When ordered Ge0.75Si0.25 (P3m1, no. 156) (-2% biaxial strain in the (0001) plane) is calculated with N12-SX, the calculated minimum vertical band gap is 1.058 eV. We ran TASK on SrAl2Se4 (I422) and found that its calculated minimum vertical band gap is 4.962 eV. We ran ωB97X on FrSe2Y (R-3m, no. 166) (-1.6% uniaxial strain along [11-20]) and found that its calculated minimum vertical band gap is 7.097 eV. We ran HSE06 on Al2AsB3N4 (Imm2, no. 44) and found that its calculated minimum vertical band gap is 1.366 eV. When AlBP2 (Pmn2_1, no. 31) (+2.25% uniaxial strain along [100], other dimensions held) is calculated with PBEsol, the calculated minimum vertical band gap is 0.501 eV. When BeCd2Hg2Se5 (I-4m2) is calculated with SCAN0, the calculated minimum vertical band gap is 1.606 eV. When ordered Ga0.8Al0.2N (R3m, no. 160) is calculated with PBEsol, the calculated minimum vertical band gap is 2.006 eV. Experiment gives Ga0.8Al0.2N (alloy, wurtzite, P63mc) a band gap of 3.88 eV (film, 295 K, optical transmission). When AgGaHg2S4 (I-42m, no. 121) is calculated with r2SCAN0+SOC, the calculated minimum vertical band gap is 2.118 eV. When ordered In0.375Ga0.625Se0.625S0.375 (P3m1, no. 156) (+1.5% biaxial strain in the (0001) plane) is calculated with r2SCAN+D3(BJ), the calculated minimum vertical band gap is 0.958 eV. We ran HSE06 on ordered Rb0.25K0.5Na0.25Br (P2/m, no. 10) (-1.5% biaxial strain in the (001) plane) and found that its calculated minimum vertical band gap is 5.341 eV. When AuBr2K (P6_3/mmc, no. 194) (on the lattice of KAuCl2) is calculated with HISS+SOC, the calculated minimum vertical band gap is 4.855 eV. We ran HSE06 on LaSi2NbO8 (I-4m2) and found that its calculated minimum vertical band gap is 3.892 eV.